We ran SevenNet-0 (machine-learned potential) on CuPdAgIn (space group Pmm2) (remark: without LO-TO splitting) and found that its highest phonon wavenumber at q = 0 (without LO–TO splitting) is 176 cm^-1.
We ran DFT-PBEsol on NaHSe (space group #11) (remark: without LO-TO splitting) and found that its highest phonon wavenumber at q = 0 (without LO–TO splitting) is 2201 cm^-1.
We ran EAM (force field) on the Mg-Zr-Ag compound Mg2ZrAg (space group #139) (remark: without LO-TO splitting) and found that its highest phonon wavenumber at q = 0 (without LO–TO splitting) is 320 cm^-1.
We ran DFT-PBEsol on Ga2SeTe2 (space group #44) (remark: without LO-TO splitting) and found that its highest phonon wavenumber at q = 0 (without LO–TO splitting) is 260 cm^-1.
We ran PET-OMat-S (machine-learned potential) on the Ba-Zn-Ga compound Ba2Zn7Ga (space group #115) (remark: without LO-TO splitting) and found that its highest phonon wavenumber at q = 0 (without LO–TO splitting) is 158 cm^-1.
When Ti4RuPd (space group P4/mmm) is calculated with MACE-MPA-0 (machine-learned potential) (remark: without LO-TO splitting), the highest phonon wavenumber at q = 0 (without LO–TO splitting) is 317 cm^-1.
When C4H4N6S2 (space group C2/c) (at 2 GPa) is calculated with r2SCAN+D3(BJ) (remark: without LO-TO splitting), the highest phonon wavenumber at q = 0 (without LO–TO splitting) is 3265 cm^-1.
When the Pt-Au-In compound PtAu4In (space group #187) is calculated with MACE-MPA-0 (machine-learned potential) (remark: without LO-TO splitting), the highest phonon wavenumber at q = 0 (without LO–TO splitting) is 151 cm^-1.
When Ti2Ir2Co2MgGa (space group P-4m2) is calculated with PET-OMat-S (machine-learned potential) (remark: without LO-TO splitting), the highest phonon wavenumber at q = 0 (without LO–TO splitting) is 366 cm^-1.
When the Cr-Ni compound CrNi3 (space group #194) is calculated with MACE-MPA-0 (machine-learned potential) (remark: not the ground state; without LO-TO splitting), the highest phonon wavenumber at q = 0 (without LO–TO splitting) is 265 cm^-1.
When the indium tin sulfide In2SnS (space group #31) is calculated with PET-OMAD-S (machine-learned potential) (remark: without LO-TO splitting), the highest phonon wavenumber at q = 0 (without LO–TO splitting) is 249 cm^-1.
We ran EAM (force field) on the Ti-Cu-Al compound TiCu3Al (space group #63) (remark: without LO-TO splitting) and found that its highest phonon wavenumber at q = 0 (without LO–TO splitting) is 287 cm^-1.
When Ca3GeO5 (space group #215) is calculated with AM05 (remark: without LO-TO splitting), the highest phonon wavenumber at q = 0 (without LO–TO splitting) is 733 cm^-1.
We ran PET-OMat-S (machine-learned potential) on the Ti-Ir-Mn compound Ti2Ir5Mn (space group #38) (remark: without LO-TO splitting) and found that its highest phonon wavenumber at q = 0 (without LO–TO splitting) is 252 cm^-1.
When BaBiPO6 (space group #149) is calculated with SevenNet-0 (machine-learned potential) (remark: without LO-TO splitting), the highest phonon wavenumber at q = 0 (without LO–TO splitting) is 671 cm^-1.
When InCuAl2O4 (space group P-6m2) (-2.25% uniaxial strain along [11-20], other dimensions held) is calculated with DFT-PBEsol (remark: without LO-TO splitting), the highest phonon wavenumber at q = 0 (without LO–TO splitting) is 802 cm^-1.
We ran r2SCAN+D4 on Cs2UO2Cl4 (space group #12) (+1.5% biaxial strain in the (001) plane) (remark: without LO-TO splitting) and found that its highest phonon wavenumber at q = 0 (without LO–TO splitting) is 911 cm^-1. Measurements on unstrained Cs2UO2Cl4 (C2/m) find a highest zone-centre phonon of 922 cm⁻¹ (infrared spectroscopy).
We ran DFT-PBEsol on the magnesium gold antimonide MgAuSb (space group #186) (remark: without LO-TO splitting) and found that its highest phonon wavenumber at q = 0 (without LO–TO splitting) is 211 cm^-1.
We ran DFT-PBEsol on La2CdZnAs2O2 (space group #115) (remark: without LO-TO splitting) and found that its highest phonon wavenumber at q = 0 (without LO–TO splitting) is 404 cm^-1.
When Ba3ZnSe4 (space group R-3c) is calculated with MACE-MPA-0 (machine-learned potential) (remark: without LO-TO splitting), the highest phonon wavenumber at q = 0 (without LO–TO splitting) is 229 cm^-1.
We ran PET-OMAD-S (machine-learned potential) on ZrMo2SiC4 (space group #156) (remark: without LO-TO splitting) and found that its highest phonon wavenumber at q = 0 (without LO–TO splitting) is 753 cm^-1.
When the sodium scandium tin oxide NaScSn2O6 (space group #146) is calculated with SevenNet-l3i5+D3(BJ) (machine-learned potential) (remark: without LO-TO splitting), the highest phonon wavenumber at q = 0 (without LO–TO splitting) is 691 cm^-1.
We ran SevenNet-0 (machine-learned potential) on B7NP3As3 (space group #160) (remark: without LO-TO splitting) and found that its highest phonon wavenumber at q = 0 (without LO–TO splitting) is 923 cm^-1.
We ran DFT-HSE06 on the V-Rh compound V7Rh (space group #229) (remark: without LO-TO splitting) and found that its highest phonon wavenumber at q = 0 (without LO–TO splitting) is 304 cm^-1.
When the Mn-Co-Ni-Al compound MnCoNi2Al4 (space group #123) is calculated with DFT-PBEsol (remark: without LO-TO splitting), the highest phonon wavenumber at q = 0 (without LO–TO splitting) is 398 cm^-1.
We ran DFT (LDA) on TiV2Mn (space group Fm-3m) (remark: without LO-TO splitting) and found that its highest phonon wavenumber at q = 0 (without LO–TO splitting) is 291 cm^-1.
We ran SevenNet-l3i5 (machine-learned potential) on the Nb-Cr compound Nb3Cr (space group #194) (remark: without LO-TO splitting) and found that its highest phonon wavenumber at q = 0 (without LO–TO splitting) is 341 cm^-1.
We ran BEEF-vdW on MgSn3C4N8 (space group R-3m) (remark: without LO-TO splitting) and found that its highest phonon wavenumber at q = 0 (without LO–TO splitting) is 1943 cm^-1.
When Hg3Be2Se4Te (space group #44) is calculated with PET-OMAD-S (machine-learned potential) (remark: without LO-TO splitting), the highest phonon wavenumber at q = 0 (without LO–TO splitting) is 486 cm^-1.
We ran SevenNet-0+D3(BJ) (machine-learned potential) on GaLuO3 (space group P2/m) (remark: without LO-TO splitting) and found that its highest phonon wavenumber at q = 0 (without LO–TO splitting) is 973 cm^-1.
When the Sc-Ag-In compound Sc3Ag2In (space group #123) is calculated with DFT-r2SCAN (remark: without LO-TO splitting), the highest phonon wavenumber at q = 0 (without LO–TO splitting) is 217 cm^-1.
We ran MACE-MPA-0 (machine-learned potential) on AgCeCu2 (space group P63/mmc) (remark: without LO-TO splitting) and found that its highest phonon wavenumber at q = 0 (without LO–TO splitting) is 143 cm^-1.